DFT results

formula, symmetry, method, remark, result, experiment
FeAl3O6, R-3c, r2SCAN+U, -, bulk modulus 245 GPa, -
orthorhombic Ga9La4Ge, "Amm2, orthorhombic", DFT-r2SCAN, -, density 6.66 g/cm³; energy above competing phases -2 meV/atom; cohesive energy 3.98 eV/atom; states at Fermi level 0.27 per eV per atom, -
monoclinic AlTeI, "P21/m, monoclinic", r2SCAN+rVV10, -, volume 36.5 Å³ per atom, -
cubic Ir3ScB, "Pm-3m, cubic", DFT-PBE, -, density 14.78 g/cm³; energy above competing phases -24 meV/atom; cohesive energy 7.12 eV/atom; states at Fermi level 0.45 per eV per atom, -
tetragonal uranium disilicide (USi2), "I41/amd, tetragonal", DFT-r2SCAN, -, volume 18.6 Å³ per atom, volume = 18.14 Å³/atom (diffraction)
monoclinic PtMnTi, "P21/m, monoclinic", DFT-r2SCAN, -, volume 15.5 Å³ per atom, -
GdPd5Ag2, Immm, DFT-r2SCAN, the magnetic order is undecided, net moment 0.00 μB per atom, -
RbPF6, R-3, DFT-PBE, -, net moment 0.00 μB per atom, -